Calculated properties

Within r²SCAN+U, tetragonal LiMnVF6 (P4_2nm) is found to have a mean atomic volume of 11.7 A^3/atom. Measurements on it find a volume of 11.72 Å³/atom (293 K, diffraction).